Simulation summary

tetragonal Al2Co2Ir2MnHf (P-4m2, tetragonal), neutral Hf vacancy, 32-atom supercell / r²SCAN / density of states within about 0.4 eV of the Fermi level: 0.311 states/eV per atom / spin polarisation near the Fermi level: 14.72 % / net spin moment of the cell: 24.35 μB / largest spin moment on one atom: 3.545 μB
orthorhombic Al6NiRu3 (Amm2, orthorhombic) / MACE-MPA-0 (machine-learned potential) / bulk modulus: 171 GPa
monoclinic Pt3SrP (C2/m, monoclinic), Al dopant on a Pt site (12-fold site), sublattice concentration 1/18 / HSE / density of states within about 0.4 eV of the Fermi level: 0.289 states/eV per atom
Ca3Pt6PdB2 (C2/m), neutral Pt vacancy (12-fold site), 36-atom cell, from the pure elements / rVV10 (remark: doubtful: it includes the strain energy of another functional's geometry) / defect formation energy: 1.92 eV
tetragonal Pt2Fe (I4/mmm, tetragonal) / rVV10 / density of states within about 0.2 eV of the Fermi level: 0.814 states/eV per atom / mean Fermi velocity: 4.674 10⁵ m/s / spin polarisation near the Fermi level: -13.18 % / largest spin moment on one atom: 2.875 μB
CaAuP (P63/mmc) / PET-MAD-S 1.6 (machine-learned potential) / volume: 20.9 Å³ per atom [experiment: volume 20.47 Å³/atom (diffraction)]
orthorhombic Sr2OTe (Cmcm, orthorhombic), Br dopant on a Te site, sublattice concentration 1/8 / TM (remark: doubtful: it includes the strain energy of another functional's geometry) / substitution energy: 0.28 eV
BaRh2GeP, (100) film, about 8 Å thick, with Co for the outermost Rh / GGA-PBEsol / mean distance to the nearest neighbour: 2.446 Å / height between the outermost atoms: 7.353 Å / distance from a replaced site to the nearest atom of the rest of the film: 2.143 Å
Cu2Sb2Se5, neutral Se vacancy (next to 2 Cu) in a sheet, 36-atom supercell / HISS / work function: 6.12 eV
orthorhombic Au2SrSiSe4 (010) surface (I222, orthorhombic), t_film = 15.4 Å / r²SCAN / ionization potential: 5.42 eV
rhombohedral Sn4AgRh2 (10-11) surface (R-3m, rhombohedral), t_film = 7.3 Å / HSE / work function: 4.31 eV
Au2CuSn3 (P6322) / r2SCAN+D3(BJ) / density of states within about 0.4 eV of the Fermi level: 0.330 states/eV per atom
TiMo2S5Se, As substituting for S (site 1 of 5) in a sheet, 1 in 15 / GGA-PBEsol / calculated widest gap near the Fermi level: 1.212 eV / calculated gap between filled and empty levels: 0.000 eV
hexagonal PdRaO3 (P63mc, hexagonal), neutral O vacancy, 30-atom supercell / r²SCAN / calculated widest gap near the Fermi level: 0.842 eV / calculated gap between filled and empty levels: 0.842 eV
Sr2Ag2Ga (C2/c), (100) surface, 10.0 Å film / r2SCAN+rVV10 / density of states within about 0.2 eV of the Fermi level: 0.587 states/eV per atom
monoclinic MoHf4Ge3 (C2/c, monoclinic), Si dopant on a Ge site (next to 2 Ge and 8 Hf), sublattice concentration 1/12 / r²SCAN / lattice constant a: 11.66 Å / lattice constant b: 10.40 Å / lattice constant c: 5.265 Å / mean distance from the doped site to its 10 nearest neighbours: 2.715 Å / change in volume per atom: -0.349 %